Computed values

crystal & space group & system & method & result & measured \\
\hline
L10 FeNi & - & - & PBE & magnetic moment per atom 1.57 μ_B/atom & FeNi (alloy, Fm-3m): saturation moment per atom 1.64 μB (magnetic induction) \\
Cr7PbO12 & R-3 & - & PBE+U & maximum site-projected spin moment 3.020 μ_B & - \\
HfN$_{4}$Si$_{2}$ & #11 & - & PET-OMAD-S (machine-learned potential) & atomic volume 12.2 Å³/atom & - \\
LuO$_{6}$Y$_{3}$ & #146 & - & PBE & computed lowest direct band-gap energy E$_{dir}$ 4.508 eV & - \\
HfO$_{6}$Pb$_{2}$Ti & #14 & - & SevenNet-0+D3(BJ) (machine-learned potential) & atomic volume 13.1 Å³/atom & - \\
C$_{3}$Pt$_{2}$Si$_{3}$Sn$_{2}$ & #156 & - & optB88-vdW & N(E) within ~0.2 eV of E$_{F}$ 0.288 states/eV per atom & - \\
O$_{6}$PbSn$_{2}$Sr & #123 & - & PBEsol & electron effective mass m* 0.24 m0 & - \\
Ge$_{2}$PS$_{5}$V & #156 & - & rVV10 & formation energy -0.41 eV atom⁻¹ & - \\
Cs2MnS2 & Ibam & +1.5% uniaxial strain along [001] & PBE & magnetic moment per atom 1.00 μ_B/atom & - \\
chalcopyrite CuInS2 & I-42d & +1.5% uniaxial strain along [110], other dimensions held & PBEsol & nearest-neighbor distance averaged over all atoms 2.348 angstrom; minimum first-shell coordination distance d$_{min}$ of In 2.493 angstrom; maximum first-shell bond length around indium 2.498 angstrom & - \\
OSeZr & #198 & - & PBEsol & atomic volume 16.2 Å³/atom & - \\
B$_{3}$In$_{2}$N$_{5}$ & #5 & - & PET-MAD-S 1.6 (machine-learned potential) & atomic volume 9.3 Å³/atom & - \\